Calculated properties

Bi1 Br5 Cl1 Li2 Rb1 (space group P1) | GGA-PBEsol | electron effective mass 0.75 m_0
Ga2 In3 P2 Sb3 (space group R3m), -1% [0001] uniaxial strain | r2SCAN+D4 | strain energy Es 0.889 meV/atom | uniaxial stress (tension positive) -0.998 GPa
Ba1 Ga4 La1 (space group P6/mmm) | HSE12s | density of electronic states g(E) within roughly 0.2 eV on either side of the Fermi level 0.321 states/eV per atom
As1 Ga4 P1 Sb2 (space group P3m1) | r2SCAN+D3(BJ)-ATM | heat of formation -0.27 eV/atom
Fr1 Se2 Y1 (space group R-3m), -1.6% [11-20] uniaxial strain | r2SCAN meta-GGA | V/N 33.2 Å³/atom
Bi1 Br6 Cs1 Li2 (space group R-3) | r2SCAN+D4 | lowest zone-centre optic mode frequency (negative when imaginary) 31.18 cm⁻¹ | ε∞ (isotropic average) 3.069 | long-wavelength refractive index n∞ averaged over polarisation directions 1.752 | signed birefringence (nε − nω) -0.189
RbSr2O6I (space group R-3) | GGA-PBEsol | direction-averaged hole mass mh (harmonic mean) 2.651 m_0 | Hill shear modulus 26.17 GPa | Hill Young's modulus EH 67.79 GPa | c11 114.9 GPa | c12 48.61 GPa | c13 20.95 GPa
Pt2 Si2 Ti1 Zr1 (space group P-4m2) | MS1 | theoretical band-gap energy 1.27 eV
Cd1 Na1 P1 (space group F-43m) | HSEsol | V/N 21.0 Å³/atom
D022 VPt3, -0.75% [110] uniaxial strain | GGA-PBEsol | lowest zone-centre optic mode frequency (negative when imaginary) 114.8 cm⁻¹
Ga7 P2 Sb5 (space group R3m) | r2SCAN meta-GGA | theoretical band-gap energy 0.00 eV
I4 In1 K2 Na1 (space group P2/m), uniaxial ε_[010] = +1.5%, ε⊥ = 0 | GGA-PBEsol | lowest zone-centre optic mode frequency (negative when imaginary) 25.44 cm⁻¹ | ε∞ (isotropic average) 3.797 | long-wavelength refractive index n∞ averaged over polarisation directions 1.949
RbKAuAs (space group P21/m) | HSE06 hybrid DFT | theoretical band-gap energy 1.55 eV
chalcopyrite MgSiAs2 (space group I-42d), +1.6% biaxial strain in the (100) plane | GGA-PBEsol | theoretical minimum direct energy gap 1.147 eV; vs measured: unstrained MgSiAs2 (I-42d): optical gap = 1.83 eV (at an unstated temperature)
Ge6 Sc1 Zr2 (space group P6/mmm) | PET-OMat-S (machine-learned potential) | lowest zone-centre optic mode frequency (negative when imaginary) -94.73 cm⁻¹
Ni2 Ta1 W3 (space group Fmm2) | HSE06 hybrid DFT | V/N 14.3 Å³/atom
Bi4 S3 Sb2 (space group P-3m1) | rVV10 | lowest zone-centre optic mode frequency (negative when imaginary) -53.75 cm⁻¹
Ba3 Ca2 S6 Sn1 (space group C2) | GGA-PBEsol | Hill shear modulus 26.47 GPa | Hill Young's modulus EH 67.11 GPa | ν (Hill average) 0.268 | vL (polycrystal) 4.541 km s⁻¹ | aggregate shear-wave velocity VS 2.558 km s⁻¹
B3 Ga4 Sb7 (space group R3m) | GGA-PBEsol | Debye temperature from elastic constants 303.9 K
B1 F2 (space group P21/c), at p = 4 GPa | r2SCAN+D3(BJ) (remark: without LO-TO splitting) | highest Γ-point phonon frequency 1446 cm⁻¹
Pb2Mg2STe2Se (space group Amm2) | Hartree-Fock+SOC (remark: doubtful: it relaxed to a cell whose proportions differ from the given one's by over 8%) | V/N 34.2 Å³/atom
Bi1 La3 O12 Sc4 (space group P1), -2% (001) biaxial strain | r2SCAN meta-GGA | longest O bond length in the first coordination shell 2.456 Å | strain perpendicular to the (001) plane 1.451 %
Cd1 S1 Se1 Sn1 (space group R-3m) | GGA-PBEsol | c44 29.66 GPa | ν (Hill average) 0.333 | vL (polycrystal) 4.035 km s⁻¹ | aggregate shear-wave velocity VS 2.021 km s⁻¹ | Debye temperature from elastic constants 237.2 K
BaCoIn3 (space group Pm-3m), on the lattice of BaRuIn3 | SOGGA | density of electronic states g(E) within roughly 0.2 eV on either side of the Fermi level 0.648 states/eV per atom | largest local spin magnetic moment μ_spin 0.000 μ_B
Ru1 V1 (space group Cmmm) | SevenNet-l3i5 (machine-learned potential) (remark: doubtful) | heat of formation -0.23 eV/atom
Ag1 Cu1 Hg1 Sn1 Te4 (space group I-4), at p = 8 GPa | GGA-PBEsol (remark: without LO-TO splitting) | highest Γ-point phonon frequency 232 cm⁻¹
Au1 Nb1 (space group P4/mmm) | BEEF-vdW | V/N 17.9 Å³/atom
Ag2 Ni1 Pd5 (space group P2/m) | GGA-PBEsol | total magnetic moment per atom 0.23 Bohr magnetons per atom
Ga1 In1 S2 (space group R3m) | r2SCAN+D4 | direction-averaged hole mass mh (harmonic mean) 0.419 m_0
Ag2PSe4 (space group I-42m) | r2SCAN meta-GGA | mass density 4.870 g/cm3 | average nearest-neighbour interatomic distance 2.327 Å | unit-cell edge length a 6.661 Å | unit cell dimension c 8.648 Å | mean distance between the silver site and the 4 closest atoms 2.623 Å
C1 Ga1 Hf1 Nb1 (space group P63mc) | MS2 (remark: doubtful: it includes the strain energy of another functional's geometry) | heat of formation -0.71 eV/atom
Co1 Fe1 Ge4 Mn2 Y2 (space group C222) | DFT-LDA (remark: doubtful: the result may owe much to the strain of another method's geometry) | largest local spin magnetic moment μ_spin 2.552 μ_B